Relaxed structures from a DFT study of Pd on Zn's site in ZnTe (F-43m)

They can include metastable forms and reference structures, such as a clean host or a free molecule. Learned potentials proposed many of the starting structures, and made any amorphous part.

A periodic cell (PdTe64Zn63, charge +1, atomic moments summing to 2.2 μB), relaxed in r2SCAN+rVV10:
128
Lattice="-12.1628 0 12.1628 0 12.1628 12.1628 -12.1628 12.1628 0" pbc="T T T"
Zn -3.042 3.045 0.018
Zn -6.078 6.08 0.012
Zn -9.112 9.118 0.012
Zn -0.018 3.046 3.042
Zn -6.085 3.052 3.045
Zn -9.118 6.085 3.044
Zn -3.048 6.088 3.047
Zn -6.081 9.121 3.046
Zn -9.123 12.156 3.04
Zn -3.058 0.024 3.059
Zn -12.152 9.118 3.05
Te -4.562 4.562 4.563
Te -7.601 7.6 4.562
Te -10.644 10.644 4.565
Te -13.682 13.682 4.568
Zn -6.081 0.021 6.081
Zn -9.118 3.052 6.077
Zn -3.046 3.053 6.086
Zn -12.151 6.08 6.085
Zn -6.081 6.088 6.082
Zn -0.013 6.08 6.078
Zn -15.199 9.125 6.089
Zn -9.117 9.121 6.082
Zn -3.047 9.121 6.08
Zn -12.161 12.165 6.095
Zn -6.082 12.158 6.081
Zn -9.123 15.201 6.084
Te -7.6 4.562 7.601
Te -10.642 7.603 7.604
Te -4.561 7.601 7.602
Te -13.683 10.641 7.604
Te -7.603 10.641 7.603
Te -16.721 13.683 7.604
Te -10.64 13.685 7.605
Te -13.682 16.723 7.605
Zn -9.104 0.024 9.103
Zn -12.146 3.045 9.121
Zn -6.078 3.052 9.117
Zn -15.2 6.085 9.126
Zn -9.116 6.088 9.115
Zn -3.045 6.085 9.119
Zn -18.237 9.125 9.126
Zn -12.162 9.126 9.125
Zn -6.083 9.121 9.116
Zn -0.013 9.117 9.11
Zn -15.201 12.165 9.125
Zn -9.123 12.164 9.124
Zn -3.041 12.155 9.122
Zn -12.163 15.204 9.125
Zn -6.084 15.202 9.124
Zn -9.124 18.24 9.124
Te -10.643 4.567 10.644
Te -13.684 7.603 10.642
Te -7.603 7.602 10.643
Te -16.722 10.641 10.643
Te -10.642 10.642 10.643
Te -4.564 10.643 10.644
Te -19.758 13.682 10.644
Te -13.683 13.683 10.643
Te -7.603 13.685 10.641
Te -16.721 16.723 10.643
Te -10.641 16.723 10.643
Te -13.68 19.763 10.646
Zn -9.122 3.046 12.144
Zn -6.085 6.08 12.15
Zn -3.052 9.117 12.149
Zn -12.163 6.098 12.163
Zn -15.201 9.126 12.164
Zn -9.124 9.126 12.162
Zn -18.233 12.165 12.165
Zn -12.163 12.166 12.163
Zn -6.093 12.165 12.162
Zn -15.201 15.204 12.163
Zn -9.124 15.204 12.163
Zn -12.162 18.239 12.164
Pd -12.16 24.275 12.163
Te -13.682 4.567 13.683
Te -16.722 7.603 13.684
Te -10.64 7.603 13.685
Te -19.761 10.644 13.682
Te -13.683 10.642 13.684
Te -7.603 10.641 13.684
Te -22.821 13.676 13.666
Te -16.721 13.685 13.686
Te -10.642 13.683 13.684
Te -4.567 13.683 13.684
Te -19.768 16.718 13.684
Te -13.683 16.723 13.684
Te -7.604 16.723 13.684
Te -16.727 19.759 13.687
Te -10.644 19.764 13.681
Te -13.708 22.799 13.704
Zn -9.126 6.086 15.2
Zn -12.164 9.126 15.201
Zn -6.089 9.125 15.2
Zn -15.202 12.164 15.202
Zn -9.124 12.165 15.201
Zn -18.241 15.201 15.203
Zn -12.162 15.204 15.201
Zn -15.201 18.24 15.202
Te -13.683 7.603 16.723
Te -16.723 10.641 16.723
Te -10.641 10.641 16.722
Te -19.767 13.682 16.721
Te -13.685 13.685 16.722
Te -7.603 13.684 16.723
Te -22.804 16.718 16.72
Te -16.724 16.722 16.727
Te -10.642 16.723 16.722
Te -19.766 19.762 16.724
Te -13.685 19.76 16.727
Te -16.728 22.799 16.729
Zn -9.126 9.126 18.237
Zn -12.164 12.165 18.231
Zn -15.202 15.202 18.242
Zn -18.244 18.247 18.245
Te -13.681 10.644 19.761
Te -16.721 13.683 19.768
Te -10.643 13.682 19.758
Te -19.763 16.722 19.763
Te -13.683 16.717 19.77
Te -22.802 19.759 19.761
Te -16.721 19.762 19.766
Te -19.759 22.799 19.76
Te -13.665 13.67 22.825
Te -16.718 16.718 22.805
Te -19.761 19.76 22.803
Te -22.782 22.797 22.78

A periodic cell (PdTe27Zn26, charge -1, atomic moments summing to 0.8 μB), relaxed in r2SCAN+rVV10:
54
Lattice="9.1221 0 -9.1221 0 9.1221 -9.1221 9.1221 9.1221 0" pbc="T T T"
Zn 12.148 12.158 -18.195
Zn 15.221 15.206 -18.219
Te 16.777 16.666 -16.756
Te 10.666 10.633 -16.711
Te 13.682 13.687 -16.718
Zn 12.148 9.162 -15.208
Zn 9.179 12.154 -15.222
Zn 15.191 12.172 -15.191
Zn 12.167 15.201 -15.195
Zn 18.233 15.204 -15.199
Zn 15.259 18.205 -15.244
Te 10.645 7.592 -13.682
Te 7.614 10.63 -13.701
Te 13.679 10.632 -13.684
Te 10.645 13.686 -13.674
Te 16.717 13.688 -13.687
Te 13.68 16.729 -13.677
Zn 6.078 6.077 -12.155
Zn 9.127 9.125 -12.165
Zn 15.221 9.157 -12.167
Zn 6.08 12.149 -12.172
Zn 12.178 12.172 -12.166
Zn 18.208 12.16 -12.171
Zn 9.133 15.216 -12.156
Zn 12.162 6.093 -12.145
Te 16.722 10.637 -10.697
Te 7.59 13.663 -10.659
Te 10.645 4.532 -10.648
Te 7.602 7.593 -10.636
Te 13.707 7.594 -10.639
Te 4.544 10.635 -10.64
Te 10.646 10.638 -10.64
Te 13.674 13.688 -10.636
Te 10.569 16.719 -10.598
Zn 15.243 12.142 -9.186
Zn 12.13 15.231 -9.151
Pd 9.088 0.05 -9.101
Zn 9.129 6.062 -9.125
Zn 6.069 9.126 -9.119
Zn 12.179 9.12 -9.126
Zn 9.123 12.177 -9.123
Te 7.609 4.527 -7.612
Te 4.545 7.591 -7.605
Te 10.644 7.59 -7.605
Te 7.597 10.64 -7.601
Te 13.723 10.62 -7.623
Te 10.657 13.667 -7.595
Zn 3.07 3.032 -6.101
Zn 6.085 6.075 -6.11
Zn 9.119 9.121 -6.079
Te 4.562 4.558 -4.563
Te 7.595 7.583 -4.571
Te 10.643 10.64 -4.571
Zn 12.107 9.108 -3.004

A periodic cell (PdTe27Zn26, charge +2), relaxed in HSE06:
54
Lattice="9.1221 0 -9.1221 0 9.1221 -9.1221 9.1221 9.1221 0" pbc="T T T"
Te 16.746 16.851 -16.767
Te 13.688 13.683 -16.738
Te 10.731 10.454 -16.63
Zn 9.136 6.149 -15.218
Zn 9.129 12.117 -15.197
Te 7.606 10.63 -13.654
Te 13.674 10.682 -13.691
Te 10.63 13.685 -13.674
Te 16.72 13.685 -13.703
Te 13.673 16.697 -13.692
Te 10.642 7.572 -13.641
Zn 6.089 6.085 -12.153
Zn 9.122 9.114 -12.137
Zn 12.135 12.17 -12.146
Te 16.608 10.442 -10.761
Te 13.619 7.565 -10.66
Te 10.607 4.467 -10.624
Te 7.607 7.573 -10.637
Te 4.589 10.629 -10.638
Te 10.622 10.644 -10.64
Te 7.607 13.716 -10.637
Te 13.665 13.684 -10.642
Te 10.598 16.851 -10.618
Zn 15.204 6.145 -9.151
Pd 9.107 0.18 -9.136
Zn 3.022 6.149 -9.102
Zn 9.113 6.051 -9.131
Zn 6.106 9.113 -9.122
Zn 12.119 9.11 -9.138
Zn 3.042 12.114 -9.119
Zn 15.19 12.111 -9.129
Zn 9.111 12.182 -9.131
Te 7.621 4.467 -7.634
Te 4.604 7.571 -7.601
Te 10.619 7.569 -7.622
Te 7.602 10.643 -7.621
Te 13.633 10.626 -7.622
Te 10.615 13.716 -7.627
Zn 6.037 0.093 -6.051
Zn 6.094 6.002 -6.114
Zn 12.139 6.079 -6.105
Zn 9.104 9.109 -6.123
Zn 6.096 12.169 -6.109
Zn 12.134 12.203 -6.108
Zn 3.14 9.028 -5.981
Te 4.551 4.525 -4.57
Te 7.583 7.564 -4.623
Te 10.621 10.626 -4.61
Zn 5.956 9.013 -3.165
Zn 3.07 0.093 -3.084
Zn 9.11 12.114 -3.058
Zn 6.092 3.08 -3.03
Zn 3.007 6.003 -3.028
Zn 9.097 6.145 -3.041

A periodic cell (PdTe27Zn26, charge +1, net moment 3 μB), relaxed in HSE06:
54
Lattice="9.1221 0 -9.1221 0 9.1221 -9.1221 9.1221 9.1221 0" pbc="T T T"
Te 10.6 10.613 -16.763
Te 13.669 13.665 -16.721
Te 16.702 16.711 -16.697
Zn 12.161 9.123 -15.202
Te 10.645 7.608 -13.678
Te 7.603 10.642 -13.665
Te 13.681 10.645 -13.684
Te 10.646 13.664 -13.696
Te 16.719 13.665 -13.672
Te 13.683 16.71 -13.683
Zn 12.16 12.158 -12.158
Zn 6.096 6.091 -12.147
Zn 9.126 9.127 -12.149
Te 10.668 16.71 -10.665
Te 10.645 4.572 -10.641
Te 7.603 7.604 -10.636
Te 13.684 7.608 -10.641
Te 4.572 10.641 -10.638
Te 10.642 10.641 -10.639
Te 16.756 10.624 -10.611
Te 7.61 13.689 -10.633
Te 13.694 13.667 -10.646
Zn 6.085 3.05 -9.085
Zn 3.062 6.078 -9.093
Zn 9.123 6.096 -9.12
Zn 6.09 9.128 -9.117
Zn 12.155 9.127 -9.123
Zn 9.122 12.162 -9.121
Pd 9.116 18.174 -9.128
Te 7.601 4.573 -7.6
Te 4.562 7.609 -7.6
Te 10.64 7.603 -7.605
Te 7.603 10.642 -7.603
Te 13.672 10.639 -7.604
Te 10.634 13.687 -7.61
Zn 6.066 0.051 -6.058
Zn 9.086 3.047 -6.08
Zn 3.043 3.063 -6.084
Zn 0.028 6.077 -6.056
Zn 6.074 6.093 -6.073
Zn 12.151 6.088 -6.094
Zn 9.12 9.126 -6.091
Zn 6.084 12.158 -6.085
Te 4.561 4.56 -4.56
Te 7.601 7.607 -4.563
Te 10.641 10.641 -4.577
Zn 3.06 0.051 -3.059
Zn 9.101 6.075 -3.062
Zn 0.04 3.051 -3.04
Zn 6.081 3.063 -3.033
Zn 3.051 6.092 -3.043
Zn 6.081 9.122 -3.042
Zn 3.035 3.045 -0.03
Zn 6.064 6.078 -0.02

A periodic cell (PdTe27Zn26, net moment 2 μB), relaxed in HSE06:
54
Lattice="9.1221 0 -9.1221 0 9.1221 -9.1221 9.1221 9.1221 0" pbc="T T T"
Zn 12.162 12.138 -18.205
Te 16.764 16.78 -16.768
Te 13.696 13.698 -16.73
Te 10.726 10.582 -16.633
Zn 9.124 6.124 -15.218
Zn 9.159 12.141 -15.199
Zn 15.21 12.18 -15.206
Te 10.648 7.583 -13.661
Te 7.61 10.641 -13.675
Te 13.684 10.664 -13.682
Te 10.638 13.698 -13.669
Te 16.732 13.697 -13.693
Te 13.684 16.732 -13.682
Zn 6.084 6.086 -12.158
Zn 9.127 9.121 -12.154
Zn 18.215 12.137 -12.159
Zn 6.088 12.173 -12.153
Zn 12.16 12.179 -12.155
Zn 12.142 6.042 -12.142
Te 16.641 10.566 -10.729
Te 10.628 4.505 -10.627
Te 7.608 7.588 -10.635
Te 13.659 7.58 -10.649
Te 4.566 10.64 -10.632
Te 10.641 10.646 -10.64
Te 7.604 13.697 -10.64
Te 13.673 13.697 -10.631
Te 10.595 16.779 -10.605
Zn 15.21 12.134 -9.15
Pd 9.123 0.161 -9.121
Zn 3.022 6.125 -9.118
Zn 9.124 6.061 -9.12
Zn 15.22 6.121 -9.122
Zn 6.088 9.122 -9.117
Zn 12.157 9.121 -9.125
Zn 9.121 12.179 -9.122
Te 7.617 4.506 -7.615
Te 4.581 7.584 -7.596
Te 10.637 7.588 -7.607
Te 7.602 10.645 -7.603
Te 13.675 10.639 -7.609
Te 10.637 13.697 -7.605
Zn 6.093 0.028 -6.089
Zn 3.034 3.054 -6.088
Zn 6.099 6.043 -6.102
Zn 12.164 6.085 -6.081
Zn 9.119 9.121 -6.087
Zn 3.098 9.09 -6.023
Te 4.56 4.547 -4.561
Te 7.594 7.581 -4.585
Te 10.634 10.639 -4.569
Zn 6.021 9.081 -3.1
Zn 3.032 0.027 -3.03
Zn 9.123 6.12 -3.027

A periodic cell (PdTe27Zn26, charge -1, net moment 1 μB), relaxed in HSE06:
54
Lattice="9.1221 0 -9.1221 0 9.1221 -9.1221 9.1221 9.1221 0" pbc="T T T"
Zn 12.145 12.164 -18.196
Te 16.794 16.682 -16.78
Te 10.656 10.651 -16.703
Te 13.69 13.694 -16.725
Zn 15.273 18.204 -15.265
Zn 12.15 9.171 -15.218
Zn 9.17 12.168 -15.221
Zn 15.196 12.173 -15.195
Zn 12.177 15.218 -15.197
Te 10.654 7.593 -13.697
Te 7.611 10.632 -13.711
Te 13.686 10.633 -13.686
Te 10.651 13.691 -13.684
Te 16.721 13.697 -13.691
Te 13.687 16.755 -13.687
Zn 6.075 6.098 -12.171
Zn 12.166 6.092 -12.155
Zn 9.131 9.123 -12.181
Zn 15.223 9.167 -12.153
Zn 6.077 12.131 -12.169
Zn 12.178 12.172 -12.174
Zn 18.204 12.172 -12.151
Zn 9.136 15.199 -12.151
Zn 12.104 18.204 -12.104
Te 16.711 10.654 -10.673
Te 7.595 13.653 -10.653
Te 10.648 4.548 -10.646
Te 7.604 7.606 -10.643
Te 13.707 7.594 -10.647
Te 4.533 10.632 -10.638
Te 10.653 10.631 -10.648
Te 13.681 13.696 -10.646
Te 10.582 16.68 -10.59
Zn 15.227 12.164 -9.174
Pd 9.124 0.032 -9.129
Zn 9.125 6.076 -9.123
Zn 6.064 9.123 -9.118
Zn 12.189 9.122 -9.126
Zn 9.129 12.162 -9.12
Zn 6.108 15.206 -9.11
Zn 12.148 15.207 -9.132
Te 7.601 4.548 -7.605
Te 4.546 7.593 -7.596
Te 10.645 7.603 -7.607
Te 7.598 10.63 -7.597
Te 13.719 10.631 -7.611
Te 10.66 13.655 -7.59
Zn 6.09 6.089 -6.088
Zn 9.124 9.122 -6.063
Zn 12.18 12.13 -6.074
Zn 9.121 15.204 -6.094
Te 4.564 4.547 -4.562
Te 7.599 7.593 -4.549
Te 10.64 10.634 -4.535

A periodic cell (PdTe27Zn26, charge -2), relaxed in HSE06 with forces of up to 0.13 eV/Å left:
54
Lattice="9.1221 0 -9.1221 0 9.1221 -9.1221 9.1221 9.1221 0" pbc="T T T"
Zn 12.112 12.116 -18.169
Zn 15.228 15.232 -18.171
Te 10.605 10.6 -16.743
Te 13.668 13.664 -16.73
Te 16.736 16.734 -16.737
Zn 12.12 9.185 -15.233
Zn 9.179 12.12 -15.235
Zn 15.18 12.173 -15.178
Zn 12.166 15.184 -15.189
Zn 18.175 15.233 -15.226
Zn 15.227 18.18 -15.225
Te 10.635 7.589 -13.694
Te 7.584 10.638 -13.693
Te 13.676 10.612 -13.678
Te 10.622 13.667 -13.684
Te 16.73 13.666 -13.669
Te 13.674 16.716 -13.674
Zn 9.116 9.124 -12.18
Zn 12.175 12.172 -12.176
Zn 15.193 15.188 -12.163
Zn 12.144 6.095 -12.14
Zn 15.234 9.185 -12.119
Zn 18.172 12.117 -12.111
Zn 6.083 12.158 -12.14
Zn 9.186 15.235 -12.123
Zn 12.12 18.173 -12.117
Te 10.639 4.527 -10.64
Te 7.596 7.591 -10.634
Te 13.695 7.59 -10.634
Te 4.53 10.634 -10.642
Te 10.64 10.636 -10.64
Te 16.741 10.601 -10.606
Te 7.596 13.697 -10.636
Te 13.682 13.669 -10.625
Te 10.604 16.741 -10.605
Zn 15.235 12.123 -9.178
Zn 12.125 15.236 -9.183
Pd 9.108 0.007 -9.104
Zn 9.118 6.05 -9.114
Zn 6.051 9.125 -9.114
Zn 12.181 9.123 -9.113
Zn 9.117 12.185 -9.113
Te 7.59 4.531 -7.591
Te 4.534 7.589 -7.597
Te 10.634 7.59 -7.594
Te 7.592 10.634 -7.59
Te 13.694 10.639 -7.586
Te 10.639 13.697 -7.594
Zn 6.088 6.096 -6.084
Zn 12.146 12.159 -6.079
Zn 9.119 9.124 -6.046
Te 4.553 4.556 -4.551
Te 7.598 7.59 -4.533
Te 10.644 10.636 -4.53

A periodic cell (PdTe27Zn26), relaxed in HSE06:
54
Lattice="9.1221 0 -9.1221 0 9.1221 -9.1221 9.1221 9.1221 0" pbc="T T T"
Te 16.859 16.642 -16.796
Te 10.626 10.647 -16.697
Te 13.694 13.711 -16.718
Zn 6.174 9.131 -15.28
Zn 12.143 9.177 -15.208
Zn 15.191 12.17 -15.198
Te 10.665 7.598 -13.683
Te 7.629 10.637 -13.705
Te 13.681 10.644 -13.683
Te 10.663 13.709 -13.674
Te 16.7 13.711 -13.693
Te 13.681 16.782 -13.684
Zn 9.088 3.089 -12.16
Zn 6.072 6.122 -12.163
Zn 12.177 6.089 -12.154
Zn 9.134 9.119 -12.169
Zn 15.221 9.175 -12.157
Zn 6.059 12.119 -12.175
Zn 12.174 12.17 -12.167
Te 13.71 7.602 -10.651
Te 10.653 10.635 -10.65
Te 16.736 10.651 -10.675
Te 7.586 13.625 -10.657
Te 10.646 4.562 -10.642
Te 7.603 7.613 -10.636
Te 4.523 10.63 -10.612
Te 13.67 13.713 -10.648
Te 10.507 16.643 -10.568
Zn 6.107 3.068 -9.165
Zn 12.136 3.065 -9.075
Zn 3.019 6.079 -9.088
Zn 9.123 6.086 -9.121
Zn 6.068 9.12 -9.107
Zn 12.179 9.118 -9.134
Pd 18.239 9.125 -9.127
Zn 9.124 12.146 -9.12
Zn 6.106 15.198 -9.148
Te 7.598 4.562 -7.601
Te 4.537 7.602 -7.59
Te 10.64 7.612 -7.608
Te 7.591 10.636 -7.592
Te 13.723 10.629 -7.631
Te 10.66 13.624 -7.583
Zn 3.068 2.995 -6.063
Zn 9.158 3.083 -6.084
Zn 0.053 6.051 -6.058
Zn 6.073 6.09 -6.083
Zn 12.172 6.118 -6.079
Zn 9.112 9.119 -6.072
Te 4.562 4.54 -4.56
Te 7.583 7.599 -4.556
Te 10.613 10.636 -4.535
Zn 9.074 6.049 -3.06
Zn 2.95 0.009 -2.959

A periodic cell (PdTe27Zn26), relaxed in HSE06:
54
Lattice="9.1221 0 -9.1221 0 9.1221 -9.1221 9.1221 9.1221 0" pbc="T T T"
Zn 12.144 12.16 -18.199
Te 16.793 16.727 -16.758
Te 13.693 13.707 -16.725
Te 10.685 10.612 -16.648
Zn 6.129 9.134 -15.229
Zn 12.19 9.131 -15.158
Zn 9.151 12.174 -15.196
Zn 15.206 12.185 -15.207
Te 10.663 7.586 -13.662
Te 7.619 10.639 -13.679
Te 13.683 10.674 -13.682
Te 10.648 13.708 -13.672
Te 16.72 13.707 -13.69
Te 13.684 16.752 -13.682
Zn 6.078 6.108 -12.16
Zn 9.135 9.12 -12.159
Zn 6.066 12.135 -12.157
Zn 12.162 12.185 -12.155
Zn 18.222 12.172 -12.163
Te 13.694 7.588 -10.652
Te 16.68 10.599 -10.715
Te 10.631 4.536 -10.628
Te 7.602 7.608 -10.635
Te 4.535 10.632 -10.623
Te 10.653 10.638 -10.642
Te 7.596 13.657 -10.645
Te 13.676 13.705 -10.638
Te 10.568 16.723 -10.615
Zn 15.227 12.158 -9.156
Pd 9.126 0.101 -9.125
Zn 3.009 6.101 -9.107
Zn 9.123 6.088 -9.12
Zn 6.067 9.119 -9.111
Zn 12.179 9.118 -9.13
Zn 9.122 12.151 -9.121
Zn 6.113 15.221 -9.131
Te 7.614 4.536 -7.614
Te 4.548 7.591 -7.592
Te 10.642 7.608 -7.607
Te 7.59 10.638 -7.6
Te 13.706 10.632 -7.619
Te 10.646 13.657 -7.599
Zn 0.038 6.088 -6.078
Zn 6.075 6.058 -6.102
Zn 12.169 6.106 -6.08
Zn 9.111 9.12 -6.082
Zn 12.18 12.138 -6.082
Te 4.561 4.538 -4.56
Te 7.58 7.583 -4.583
Te 10.625 10.638 -4.563
Zn 6.051 9.124 -3.087
Zn 3.046 6.058 -3.019
Zn 9.086 6.083 -3.045
Zn 12.118 9.132 -3.011

A periodic cell (PdTe27Zn26, charge +1, net moment 1 μB), relaxed in HSE06:
54
Lattice="9.1221 0 -9.1221 0 9.1221 -9.1221 9.1221 9.1221 0" pbc="T T T"
Zn 12.154 12.148 -18.222
Te 16.77 16.753 -16.788
Te 10.696 10.558 -16.658
Te 13.685 13.694 -16.731
Zn 9.136 6.109 -15.214
Zn 9.145 12.153 -15.203
Te 10.645 7.578 -13.668
Te 7.615 10.629 -13.681
Te 13.672 10.662 -13.693
Te 10.639 13.695 -13.678
Te 16.711 13.691 -13.7
Te 13.673 16.733 -13.692
Zn 6.08 6.097 -12.162
Zn 9.126 9.111 -12.155
Zn 12.148 12.168 -12.162
Te 13.651 7.572 -10.664
Te 16.646 10.54 -10.727
Te 13.667 13.691 -10.65
Te 10.62 4.5 -10.64
Te 7.604 7.584 -10.639
Te 4.559 10.628 -10.627
Te 10.632 10.636 -10.647
Te 7.595 13.676 -10.649
Te 10.57 16.75 -10.604
Pd 9.112 0.109 -9.134
Zn 3.022 6.112 -9.105
Zn 9.112 6.054 -9.13
Zn 6.087 9.111 -9.118
Zn 12.141 9.104 -9.142
Zn 15.197 12.142 -9.149
Zn 9.114 12.165 -9.129
Te 7.605 4.501 -7.621
Te 4.572 7.579 -7.599
Te 10.622 7.58 -7.621
Te 7.594 10.635 -7.612
Te 13.664 10.621 -7.63
Te 10.631 13.677 -7.611
Zn 6.091 0.056 -6.1
Zn 6.081 6.034 -6.104
Zn 12.15 6.094 -6.095
Zn 9.101 9.104 -6.104
Zn 6.079 12.167 -6.097
Zn 12.152 12.162 -6.093
Zn 3.083 9.091 -6.035
Te 4.551 4.525 -4.568
Te 7.578 7.571 -4.596
Te 10.614 10.623 -4.582
Zn 6.01 9.081 -3.114
Zn 9.093 12.146 -3.053
Zn 3.018 0.056 -3.032
Zn 6.077 3.041 -3.042
Zn 3.018 6.035 -3.038
Zn 9.092 6.103 -3.047
Zn 6.082 6.107 -0.029

A periodic cell (PdTe27Zn26, charge +2), relaxed in DD-RSH-CAM:
54
Lattice="9.1221 0 -9.1221 0 9.1221 -9.1221 9.1221 9.1221 0" pbc="T T T"
Te 16.763 16.891 -16.781
Te 13.691 13.693 -16.737
Te 10.758 10.419 -16.603
Zn 9.136 6.157 -15.222
Zn 9.141 12.11 -15.194
Te 13.674 10.708 -13.691
Te 10.632 13.695 -13.671
Te 16.72 13.695 -13.706
Te 13.674 16.695 -13.691
Te 10.647 7.56 -13.624
Te 7.608 10.635 -13.645
Zn 6.089 6.084 -12.153
Zn 9.123 9.11 -12.134
Zn 12.13 12.178 -12.14
Te 16.579 10.407 -10.792
Te 13.603 7.554 -10.662
Te 10.594 4.443 -10.611
Te 7.607 7.571 -10.637
Te 4.598 10.634 -10.635
Te 10.623 10.647 -10.64
Te 7.611 13.728 -10.634
Te 13.662 13.693 -10.641
Te 10.584 16.891 -10.602
Zn 15.209 6.153 -9.15
Pd 9.106 0.246 -9.137
Zn 9.113 6.048 -9.13
Zn 3.018 6.156 -9.101
Zn 6.11 9.109 -9.121
Zn 12.115 9.107 -9.139
Zn 3.044 12.107 -9.107
Zn 15.188 12.102 -9.143
Zn 9.111 12.18 -9.132
Te 7.634 4.443 -7.647
Te 4.621 7.559 -7.597
Te 10.62 7.567 -7.622
Te 7.603 10.647 -7.62
Te 13.626 10.63 -7.625
Te 10.612 13.724 -7.629
Zn 6.104 5.973 -6.125
Zn 12.14 6.08 -6.104
Zn 9.103 9.106 -6.127
Zn 6.1 12.178 -6.115
Zn 12.131 12.208 -6.111
Zn 6.029 0.11 -6.043
Zn 3.175 8.992 -5.947
Te 4.55 4.526 -4.57
Te 7.58 7.553 -4.639
Te 10.617 10.631 -4.617
Zn 5.918 8.975 -3.202
Zn 3.077 0.11 -3.092
Zn 9.096 12.106 -3.061
Zn 6.095 3.087 -3.027
Zn 2.996 5.973 -3.017
Zn 9.098 6.154 -3.037

A periodic cell (PdTe27Zn26, charge +1, net moment 3 μB), relaxed in DD-RSH-CAM with forces of up to 0.14 eV/Å left:
54
Lattice="9.1221 0 -9.1221 0 9.1221 -9.1221 9.1221 9.1221 0" pbc="T T T"
Te 10.583 10.598 -16.78
Te 13.671 13.666 -16.724
Te 16.701 16.719 -16.695
Zn 12.155 9.127 -15.208
Te 10.647 7.611 -13.677
Te 7.607 10.644 -13.663
Te 13.681 10.642 -13.684
Te 10.645 13.665 -13.694
Te 16.721 13.666 -13.674
Te 13.683 16.708 -13.683
Zn 15.208 9.125 -12.159
Zn 12.16 12.156 -12.159
Zn 6.097 6.089 -12.146
Zn 9.128 9.126 -12.148
Te 10.67 16.718 -10.666
Te 10.645 4.573 -10.64
Te 7.604 7.605 -10.636
Te 13.684 7.61 -10.642
Te 4.573 10.642 -10.634
Te 10.642 10.642 -10.64
Te 16.771 10.613 -10.596
Te 7.61 13.688 -10.633
Te 13.693 13.668 -10.643
Zn 6.089 3.047 -9.086
Zn 3.062 6.08 -9.09
Zn 9.123 6.095 -9.12
Zn 6.091 9.127 -9.116
Zn 12.154 9.125 -9.125
Zn 9.122 12.159 -9.121
Pd 9.115 18.161 -9.129
Te 7.602 4.574 -7.599
Te 4.562 7.612 -7.598
Te 10.64 7.604 -7.605
Te 7.602 10.642 -7.602
Te 13.671 10.641 -7.608
Te 10.633 13.686 -7.61
Zn 6.063 0.059 -6.055
Zn 9.09 3.043 -6.085
Zn 3.043 3.062 -6.084
Zn 0.031 6.079 -6.057
Zn 6.074 6.093 -6.074
Zn 12.149 6.086 -6.096
Zn 9.118 9.125 -6.092
Zn 6.083 12.156 -6.085
Te 4.561 4.561 -4.56
Te 7.599 7.609 -4.563
Te 10.638 10.642 -4.58
Zn 3.063 0.059 -3.062
Zn 9.099 6.077 -3.061
Zn 0.039 3.049 -3.037
Zn 6.081 3.062 -3.033
Zn 3.051 6.092 -3.043
Zn 3.031 3.041 -0.026
Zn 6.065 6.08 -0.023

A periodic cell (PdTe27Zn26, net moment 2 μB), relaxed in DD-RSH-CAM with forces of up to 0.12 eV/Å left:
54
Lattice="9.1221 0 -9.1221 0 9.1221 -9.1221 9.1221 9.1221 0" pbc="T T T"
Zn 12.16 12.136 -18.204
Te 16.777 16.79 -16.781
Te 13.696 13.7 -16.733
Te 10.734 10.575 -16.625
Zn 9.123 6.125 -15.221
Zn 9.159 12.138 -15.2
Zn 15.212 12.182 -15.208
Te 10.646 7.581 -13.658
Te 7.609 10.642 -13.674
Te 13.684 10.672 -13.682
Te 10.635 13.7 -13.669
Te 16.736 13.699 -13.693
Te 13.684 16.735 -13.682
Zn 6.084 6.085 -12.159
Zn 9.126 9.122 -12.154
Zn 18.213 12.133 -12.158
Zn 6.088 12.174 -12.153
Zn 12.158 12.181 -12.153
Zn 12.14 6.039 -12.141
Te 16.635 10.558 -10.736
Te 10.626 4.503 -10.626
Te 7.608 7.589 -10.635
Te 13.656 7.578 -10.647
Te 4.566 10.642 -10.633
Te 10.641 10.646 -10.639
Te 7.604 13.698 -10.64
Te 13.674 13.698 -10.627
Te 10.582 16.789 -10.592
Zn 15.212 12.131 -9.152
Pd 9.123 0.177 -9.121
Zn 3.019 6.125 -9.119
Zn 9.124 6.062 -9.12
Zn 15.222 6.122 -9.122
Zn 6.089 9.122 -9.118
Zn 12.157 9.121 -9.124
Zn 9.121 12.178 -9.122
Te 7.618 4.504 -7.617
Te 4.584 7.582 -7.598
Te 10.638 7.588 -7.606
Te 7.603 10.646 -7.603
Te 13.675 10.641 -7.608
Te 10.637 13.698 -7.605
Zn 6.096 0.025 -6.093
Zn 3.034 3.054 -6.088
Zn 6.1 6.04 -6.104
Zn 12.164 6.085 -6.081
Zn 9.12 9.121 -6.088
Zn 3.105 9.079 -6.015
Te 4.56 4.549 -4.56
Te 7.596 7.579 -4.588
Te 10.635 10.641 -4.569
Zn 6.014 9.071 -3.108
Zn 3.028 0.025 -3.026
Zn 9.122 6.12 -3.025
